First-principles data

crystal & symmetry & case & experiment & method & remark & result \\
\hline
orthorhombic PbO & - & - & - & r²SCAN & - & hole eff. mass (directional harmonic avg.) 2.147 m_0 \\
AlGa2PAs2 & Imm2 & (100) surface, 6.0 Å film & - & HSE06@PBE & - & conduction band minimum below the vacuum level 4.6 eV \\
B3 AlP & - & (110) face, 5.8 Å slab & - & LDA & - & conduction band minimum below the vacuum level 5.4 eV \\
hafnium niobium nitride (Hf$_3$NbN$_4$) & Pm$\bar{3}$m & Se$_{N}$ (next to 4 Hf and 2 Nb), 6.25% Se doping & - & LAK & - & near-Fermi-level density of states (DOS, window half-width ≈ 0.4 eV) 0.334 states/eV per atom \\
intermetallic Au$_2$CuSn$_3$ & P$\bar{6}$m2 & - & - & r²SCAN & - & near-Fermi-level density of states (DOS, window half-width ≈ 0.4 eV) 0.315 states/eV per atom \\
cadmium zinc tungsten oxide (CdZnW$_2$O$_8$) & P2 & Nb$_{W}$ (6-fold site), 1-in-4 replacement & - & AM05 & doubtful: the moment doesn't fit the electron count, so bands are partly filled on this k-mesh & M$_{tot}$ per cell 0.794 μB; largest atomic spin magnetic moment 0.086 μB \\
TiCo2InN & P4/mmm & - & - & LDA & - & near-Fermi-level density of states (DOS, window half-width ≈ 0.4 eV) 0.959 states/eV per atom; spin polarisation in the vicinity of the Fermi level -17.57 %; largest atomic spin magnetic moment 0.883 μB \\
W$_3$MoSeS$_5$Te$_2$ & Pm & - & - & PET-OMat-S+D3(BJ) (machine-learned potential) & - & bulk modulus B 54 GPa \\
intermetallic SrLa & P$\bar{6}$m2 & (11$\bar{2}$0) face, 5.8 Å slab & - & GGA-PBEsol & - & near-Fermi-level density of states (DOS, window half-width ≈ 0.2 eV) 1.152 states/eV per atom \\
orthorhombic ZnSiN$_2$ & Pna2$_1$ & (100) face, 10.6 Å slab & - & GGA-PBE & - & calculated energy band gap 2.0 eV \\
tetragonal MgF$_2$ & - & (001) face, 4.5 Å slab & - & r²SCAN & - & avg. NN distance r$_{NN}$ 1.886 Å; height difference between the highest and lowest nuclei in the film 3.052 Å; smallest interatomic separation 1.868 Å \\
orthorhombic GeSe & - & ultrathin sheet, thickness of 4 layers & GeSe (Pnma): electron affinity 4.27 eV (ionisation energy less the band gap) & HSE06@PBE & - & conduction band minimum below the vacuum level 3.5 eV \\